Compound  Symmetry  Case  Method  Remark  Result  experiment
ordered Sn0.5Si0.5  P1  -  DFT-PBEsol  -  average distance between Sn and its 4 nearest neighbours 2.679 Å  -
Ga2NP  P3m1  under -4.5% of biaxial strain in the (0001) plane  DFT-PBE  -  unit-cell edge length a 3.392 Å; c 6.032 Å  -
ScNbC2 (10-10)  R-3m  5.5 Å thin film  AM05  -  calculated bandgap energy 0.0 eV  -
Cd2HgS2Se  Cm  -  Stillinger-Weber (force field)  without LO-TO splitting  highest-frequency Γ mode without LO–TO splitting 365 cm^-1  -
CsRbTeSe4  Cm  neutral Te-on-Se antisite (site 1 of 2), 28-atom cell  DFT-r2SCAN  -  average outward breathing displacement of the defect's nearest neighbours 0.062 Å; largest displacement of a host atom 0.137 Å  -
Nb2WMo2  R-3m  (0001) surface, 9.2 Å film  optB86b-vdW  -  electronic density of states near the Fermi level (within about 0.2 eV) 0.891 states/eV per atom  -
TiCrP  P-62m  -  PET-OMat-S (machine-learned potential)  -  volume 13 Å³/atom  volume = 12.96 Å³/atom (diffraction)
2H-WSe2  P63/mmc  under +0.8% of biaxial strain in the (0001) plane  PBE+D3(BJ)  -  unit-cell edge length a 3.307 Å; c 12.75 Å  unstrained WSe2 (P63/mmc): a = 3.3 Å